At the HSEsol level, tetragonal Al₃Ti₂ (No. 83) shows a density of states within about 0.2 eV of the Fermi energy of 0.461 states/eV per atom. According to PET-MAD-S 1.6 (machine-learned potential), monoclinic Pb₂HgBr₄ (No. 12) has a ΔE_f of -0.96 eV/atom. According to SevenNet-0 (machine-learned potential), Cs2LiCdF6 (Fm-3m) has an elastic stiffness c11 of 23.25 GPa, an elastic stiffness c12 of 25.67 GPa, an elastic stiffness c44 of 11.13 GPa and a highest Gamma-point phonon wavenumber of the calculated cell of 321.5 cm⁻¹. When bulk BiMgBaF (LaOAgS-type (1111) tetragonal, P4/nmm) is measured, the band gap is 0.9 eV (powder, diffuse reflectance). According to HSE06, the tetragonal BiMgBaF (100) surface (No. 129) (13.9 Å film) has a computed E_gap of 1.33 eV.